Computed values

## WMoS3Se [Cm]
r²SCAN+D3(BJ) results
volume: 18.6 Å³ per atom

## rutile zinc fluoride [P4_2/mnm], ε_[001] = +1.5%, uniaxial
PBE+D3 results
volume: 12.0 Å³ per atom
measured: unstrained ZnF2 (P42/mnm): volume 11.56 Å³/atom (293 K, diffraction)

## SiC (silicon carbide) [P3m1]
LDA results
volume: 10.3 Å³ per atom
measured: SiC (R3m): volume 10.33 Å³/atom (diffraction)

## Hf2CN [C2/m], ε_[100] = -1%, uniaxial
GGA-PBEsol results
volume: 11.8 Å³ per atom

## NaAgIn2S4 [C2/m], 1 GPa
GGA-PBEsol results
volume: 19.8 Å³ per atom

## Ti2N2O [Cmc2_1], ε_[100] = -3%, uniaxial
vdW-DF results
volume: 16.9 Å³ per atom

## ScCu2InO4 [C2/m], ε_[001] = -0.75%, uniaxial
PET-OMAD-S+D3(BJ) (machine-learned potential) results
volume: 12.8 Å³ per atom

## NbWCN [P3m1], +2.4% (0001) biaxial strain
GGA-PBE results
volume: 11.3 Å³ per atom

## RuCoSi4 [P4/mmm]
SevenNet-l3i5 (machine-learned potential) results
remark: doubtful: it relaxed to a cell whose proportions differ from the given one's by over 8%
volume: 13.9 Å³ per atom

## PdSi4 [Ccce]
r²SCAN results
volume: 15.3 Å³ per atom

## matlockite-type bismuth oxyiodide
r²SCAN+rVV10 results
volume: 24.6 Å³ per atom
measured: volume 24.16 Å³/atom (diffraction)

## Pt5Si6 [C2/c], 6 GPa
TPSS results
volume: 15.4 Å³ per atom

## Ge2N2O [Cmc21], -1.2% biaxial strain in the (100) plane
MACE-MPA-0 (machine-learned potential) results
volume: 13.9 Å³ per atom
measured: unstrained Ge2N2O (Cmc21): volume 13.68 Å³/atom (diffraction)

## TaPtS4 [P2/m]
r²SCAN+D3(BJ) results
volume: 19.9 Å³ per atom

## alpha-Sn [Fd-3m]
MACE-MPA-0 (machine-learned potential) results
volume: 35.8 Å³ per atom
measured: volume 34.19 Å³/atom (diffraction)

## Ti3C2Al [P6_3/mmc]
GGA-PBE results
volume: 12.8 Å³ per atom